At the DFT-r2SCAN level, 413 MAX phase Ti4AlN3 (biaxially strained by +3% in the (10-10) plane, cell otherwise fixed) shows a mean distance to the nearest neighbour of 2.203 Å, a shortest distance from N to its first shell of neighbours of 2.076 Å and a longest distance from N to its first shell of neighbours of 2.176 Å. According to DFT-PBEsol, Ni7Pb (P-6m2) has a density of states within about 0.2 eV of the Fermi level of 1.613 states/eV per atom, a spin polarisation near the Fermi level of -62.10 %, a largest spin moment on one atom of 0.579 μB, a magnetocrystalline anisotropy (positive for an easy axis) of 0.019 meV/atom, a magnetocrystalline anisotropy per volume (positive for an easy axis) of 0.255 MJ/m³ and an orbital moment of the most magnetic element of 0.035 μB. According to HISS, MnAg5 (Cmmm) has a net magnetic moment of 0.79 μB per atom. At the PBEsol+DMFT level, Nb2MoCo (P4/mmm) shows a largest lasting moment of a d shell in the paramagnet of 0.651 μB, a largest instantaneous moment of a d shell of 1.736 μB and a mass enhancement of the quasiparticles of 1.674. According to rev-vdW-DF2, elemental bromine (Fmmm) (remark: doubtful: it relaxed to a cell whose proportions differ from the given one's by over 8%) has a volume of 32.7 Å³ per atom. Experimentally, Br (Cmce) has a volume of 33.99 Å³/atom (250 K, diffraction). At the WC level, Cu2TiS2Te (Imm2) shows a mean electron effective mass of 1.95 electron masses. At the DFT-PBEsol level, Ba2FeCoO6 (Fm-3m) shows a formation energy of -1.91 eV per atom. At the vdW-DF-cx level, InB3N2As2 (Cm) (at p = 3 GPa) shows a density of states within about 0.2 eV of the Fermi level of 0.224 states/eV per atom.